{"compound": "Sc3Sn", "space_group": "Pm-3m", "method": "PBEsol", "volume [Å³ per atom]": 22}
{"compound": "CsCl-type CoSi", "space_group": "Pm-3m", "system": "ε_[001] = -1.6%, uniaxial", "method": "SevenNet-l3i5 (machine-learned potential)", "volume [Å³ per atom]": 11}
{"compound": "ScYSb", "space_group": "I4/mmm", "method": "N12", "volume [Å³ per atom]": 24}
{"compound": "La4SbP2Se", "space_group": "P2/m", "method": "PBEsol", "volume [Å³ per atom]": 29}
{"compound": "Pt7Zr", "space_group": "Fm-3m", "system": "ε_[111] = +3%, uniaxial", "method": "MACE-MPA-0 (machine-learned potential)", "volume [Å³ per atom]": 16}
{"compound": "Ga4PAsSb2", "space_group": "I-42m", "method": "r2SCAN", "volume [Å³ per atom]": 25}
{"compound": "Cu3SbS4", "space_group": "P-43m", "system": "P-42m atomic arrangement", "experiment": "Cu3SbS4 (I-42m): volume 19.49 Å³/atom (diffraction)", "method": "PBEsol", "remark": "doubtful: a label or description may not fit the structure that was computed", "volume [Å³ per atom]": 19}
{"compound": "Ru2MoTi", "space_group": "P4/mmm", "method": "PBEsol", "volume [Å³ per atom]": 14}